Simulation summary

Rb3K2AgSb2 [R-3m] by HSE -> theoretical band gap 1.29 eV
Na2BaSiSe4 [I-42m] by MS2 -> theoretical band gap 2.73 eV
C6H2Ga2Cl2O4 [P-1], uniaxial [100] strain of +0.8% by HSE06+D3 -> theoretical band gap 2.29 eV
Cd6STe5 [P3m1] by M06-2X -> theoretical band gap 3.46 eV
C2N2S2Se [Pnma], +2.4% (001) biaxial strain by r2SCAN+D3(BJ) -> theoretical band gap 2.34 eV
ZnSiP2 [Pna21], uniaxial [100] strain of -1.5% by HSE -> theoretical band gap 2.06 eV [lab value: unstrained ZnSiP2 (chalcopyrite, I-42d): band gap 2.07 eV]
PbNiBiF [P4/nmm], uniaxial [001] strain of +0.75% by GGA-PBEsol -> theoretical band gap 0.00 eV
SnGe4S2Te3 [I4mm] by SCAN (remark: doubtful: the gap is so narrow that the bands may be crossed or inverted) -> theoretical band gap 0.10 eV
SnHgZn2S4 [I-42m] by GGA-PBEsol -> theoretical band gap 1.11 eV
BaPbRhGe2 [I4mm] by vdW-DF2 -> theoretical band gap 0.00 eV
MgScSi6 [P4/mmm], on the lattice of MgScGa6 by SOGGA11 -> theoretical band gap 0.00 eV
CrAl [Fd-3m], -1.5% (110) biaxial strain by evGW0@r2SCAN -> theoretical band gap 1.05 eV
Ba5As2OTe [P4/mmm], in the Ba5Sb2OTe lattice by HSE -> theoretical band gap 1.19 eV
Cs2Ag2HfS4 [C222], in the Cs2Na2HfS4 lattice by r2SCANh -> theoretical band gap 2.74 eV
Sb4TeSe3Cl4 [P3m1] by HSE06+D3 -> theoretical band gap 1.65 eV
In3BSb4 [R-3m], under 6 GPa by HSE -> theoretical band gap 0.00 eV
LaYCu2Si2 [P-3m1] by HISS -> theoretical band gap 0.00 eV
MgTe [F-43m], at 1.5 GPa by MGGAC -> theoretical band gap 3.66 eV [lab value: MgTe (F-43m) at ambient pressure: band gap 3.6 eV]
W3ZrS7Te [P3m1], +1.6% biaxial strain in the (0001) plane, other dimensions held by HSE06+D3(BJ) -> theoretical band gap 0.00 eV
Ta6MoW4Rh [Imm2] by r²SCAN -> theoretical band gap 0.00 eV
AlB2 [P6/mmm], in the MgB2 lattice by PBEsol+SOC -> theoretical band gap 0.00 eV
BaB2GeO6 [R-3] by DD-r2SCANH -> theoretical band gap 7.86 eV
Al4PAsSb2 [Cm], uniaxial [001] strain of -1.5% by RS-DDH -> theoretical band gap 1.42 eV
C16H4Cl4N4 [P-1], under 1.5 GPa by HSE06+D3(BJ) -> theoretical band gap 2.23 eV
K6Bi2SC4O16 [Fd-3] by GGA-PBEsol -> theoretical band gap 0.00 eV
In4GaP3As2 [Imm2], +2% (001) biaxial strain by HSE -> theoretical band gap 0.91 eV
Mg5Ir6Al [Immm] by HSE -> theoretical band gap 0.00 eV
MgAg2TeSe4 [Imma], -0.5% biaxial strain in the (010) plane by HSE -> theoretical band gap 0.00 eV
A15 V3Sn [Pm-3n], -0.5% (111) biaxial strain by HSE12s -> theoretical band gap 0.00 eV [lab value: unstrained V3Sn (A15, Pm-3n): band gap 0 eV (a metal, no gap)]
Ga4Al3N4As3 [Imm2] by optB88-vdW -> theoretical band gap 0.00 eV
Mg4Ir4Ga2SiGe [I4mm] by HISS+SOC -> theoretical band gap 0.00 eV
HfRh4In2Si [P4/mmm], -1% (001) biaxial strain by r²SCAN -> theoretical band gap 0.00 eV